Simulation summary

C15 ZrMo2, -0.8% biaxial strain parallel to (001) by r2SCAN → volume 18.1 Å3/atom [measured: unstrained ZrMo2 (Fd-3m): volume = 18.20 Å³/atom (diffraction)]
Ba2FeTaO6 in P4/mmm, P = 6 GPa by PBEsol → volume 12.6 Å3/atom
HgZnTe2 in P3m1 by PBEsol → volume 31.2 Å3/atom
Li2GaScO4 in C2/m by PBEsol → volume 9.5 Å3/atom
Li2Pt in P6/mmm by PET-OMat-S (machine-learned potential) → volume 13.5 Å3/atom [measured: volume = 13.46 Å³/atom (diffraction)]
ZrGeO4 in I41/a, +2.4% biaxial strain parallel to (110) by PET-MAD-S 1.6 (machine-learned potential) → volume 10.8 Å3/atom [measured: unstrained ZrGeO4 (I41/a): volume = 10.41 Å³/atom (diffraction)]
Al2O3 in R-3m by PBE (remark: doubtful) → volume 24.7 Å3/atom [measured: Al2O3 (R-3c): volume = 8.50 Å³/atom (diffraction)]
PtNiGeSi in Pm, P = 10 GPa by SCAN → volume 13.2 Å3/atom
SnTe in P63/mmc by rev-vdW-DF2 → volume 32.8 Å3/atom [measured: SnTe (Fm-3m): volume = 31.55 Å³/atom (diffraction)]
ScYN2 in P3m1 by PBE → volume 15.7 Å3/atom
RbLiTa2O6 in R32, P = 20 GPa by PET-MAD-S 1.6 (machine-learned potential) → volume 11.1 Å3/atom
CaCu2Ge2 in I4/mmm by AM05 → volume 16.9 Å3/atom